Calculations on W3Mo [Fm-3m] (keeping the TaW3 lattice) with DFT-PBEsol (remark: doubtful: the k-mesh, or the interpolation on it, may be too coarse) yield a density of states at the Fermi level of 0.541 states/eV per atom and a mean Fermi velocity of 4.930 10⁵ m/s. Calculations on Mn2SSe [R-3m] (ferromagnetic (10-10) planes stacked antiferromagnetically) with DFT-PBE yield a density of states within about 0.4 eV of the Fermi level of 0.415 states/eV per atom, a largest spin moment on one atom of 4.087 μB and an energy relative to the ferromagnetic start of -28.78 meV per Mn atom. With DFT-PBEsol, we obtain for cubic perovskite cesium lead iodide an energy of formation of -1.16 eV per atom. Experiment gives CsPbI3 (Pnma) a formation enthalpy of -538.9 kJ/mol (solution calorimetry in DMSO). With PET-OMat-S (machine-learned potential), we obtain for NiCoPCl [P3m1] an energy of formation of -0.15 eV per atom. With DFT-PBE, we obtain for Mo2Fe [P-3m1] (P-3m1 ordering, 67% unlike pairs) (remark: doubtful: it includes the strain energy of another functional's geometry) an energy of formation of 0.16 eV per atom. Calculations on CrNaTeS4 [P2/m] with SCAN yield a largest spin moment on one atom of 2.870 μB. Calculations on a sheet of HfZrSe4 (+3% uniaxial strain along a shortest lattice vector, other dimensions held) with PET-MAD-S 1.6 (machine-learned potential) (remark: without LO-TO splitting) yield a top optical phonon of 234 cm⁻¹. With DFT (LDA), we obtain for InZr2C MAX phase [P6_3/mmc] ((0001) plane strained biaxially by -1.5%) a density of states within about 0.2 eV of the Fermi level of 0.289 states/eV per atom, an energy relative to the unstrained cell of 8.131 meV/atom and a mean in-plane stress, positive in tension of -4.873 GPa.